Computed values

Within DFT-r2SCAN, Pd₃CuNi₂In₆ in R3̄ (on the lattice of Pd3CuAu2In6) is found to have a density of states N(E) averaged over approximately E_F ± 0.4 eV of 0.433 states/eV per atom.
Within DFT-PBEsol, MgIrCuAl in F4̄3m is found to have a mean atomic volume of 13.8 Å³ per atom.
MnCr₂Se₄ in P1̄ (-2% biaxial strain in the (001) plane) was studied in DFT (LDA), where its calculated band gap equals 0.00 eV.
CoNi2InSb in P3m1 was studied in PET-OMat-S (machine-learned potential), where its polycrystalline shear modulus in the Voigt-Reuss-Hill approximation equals 48.82 GPa, its aggregate Young's modulus Y (VRH) equals 129.6 GPa, its elastic stiffness constant C11 equals 202.4 GPa, its elastic stiffness constant C12 equals 129.3 GPa, its elastic stiffness constant C13 equals 65.73 GPa and its elastic stiffness constant C33 equals 206.9 GPa.
Ba₃HfTi₂O₉ in P3̄m1 was studied in mBJ, where its average electron effective mass equals 0.90 m_e.
Within DFT (LDA), Si₃Ge₂Sn in I4̄m2 (-2.4% uniaxial strain along [001]) is found to have a mean atomic volume of 22.6 Å³ per atom.
Within TM, CdBeZn₂S₄ in P3m1 (remark: doubtful: the cell isn't fully relaxed) is found to have an average electron effective mass of 0.22 m_e.
chalcopyrite AgGaS₂ in I4̄2d (+3% biaxial strain in the (110) plane) was studied in PET-OMat-S (machine-learned potential) (remark: without LO-TO splitting), where its maximum zone-center phonon frequency (no LO-TO splitting) equals 317 cm-1. Experiment gives unstrained AgGaS2 (I-42d) a highest zone-centre phonon of 368.3 cm⁻¹ (E(TO) mode).
Within DFT-r2SCAN, defect chalcopyrite CdIn₂Te₄ is found to have a mean atomic volume of 36.4 Å³ per atom. Experiment gives it a volume of 34.10 Å³/atom (diffraction).
Sr₂CdO₃ in P3̄m1 (on the lattice of Ca2CdO3) was studied in DFT-HSE06, where its calculated band gap equals 4.21 eV.
Within optB86b-vdW, CoC₂N₂SeS in Cm is found to have a magnetization M of 0.14 μB/atom.
Within DFT-PBEsol, Pb₄Sn₂SeSTe₄ in Cm is found to have a mean atomic volume of 30.4 Å³ per atom.
TiF in R3̄m was studied in SCAN+rVV10, where its mean atomic volume equals 12.9 Å³ per atom.
MoN2 in P63/mmc (-2.4% uniaxial strain along [11-20]) was studied in PET-OMAD-S (machine-learned potential), where its strain energy E_s equals 6.915 meV/atom and its σ (uniaxial, tension positive) equals -10.11 GPa.
ZnSnO₃ in Amm2 (on the lattice of ZnGeO3) was studied in MACE-MPA-0 (machine-learned potential) (remark: without LO-TO splitting), where its maximum zone-center phonon frequency (no LO-TO splitting) equals 793 cm-1.
TiRhCuAl in F4̄3m was studied in revTPSS, where its mean atomic volume equals 13.7 Å³ per atom.
NiIn₂ in Fm3̄m was studied in rSCAN (remark: doubtful), where its density of states N(E) averaged over approximately E_F ± 0.4 eV equals 0.394 states/eV per atom.
Within DFT-PBEsol, Zr₃MoIr₂ in Cmmm (on the lattice of Ti3MoIr2) is found to have a density of states N(E) averaged over approximately E_F ± 0.2 eV of 0.447 states/eV per atom.
Within PET-OMAD-S (machine-learned potential), AuSbSn in F4̄3m is found to have an elastic stiffness constant C11 of 97.37 GPa, an elastic stiffness constant C12 of 71.26 GPa and an elastic stiffness constant C44 of 0.00 GPa.
Within DFT (LDA), HfIr₂Cu in P4/mmm is found to have a lowest zone-centre optic mode frequency (negative when imaginary) of 118.5 cm-1.
Within rSCAN, CaLu₂Au₃ in P4/mmm is found to have an E_f of -0.89 eV/atom.
Within DFT-PBEsol, Mg₂NiN₂ in Fmmm (remark: doubtful: it relaxed to a cell whose proportions differ from the given one's by over 8%) is found to have an E_f of -0.44 eV/atom.
Hf₂SnSSe₅ in P3m1 (+2.4% uniaxial strain along [11-20]) was studied in r²SCAN+D3(BJ), where its mean atomic volume equals 25.5 Å³ per atom.
AgCuGa₂ in I4/mmm was studied in DFT-PBEsol, where its mean atomic volume equals 15.0 Å³ per atom.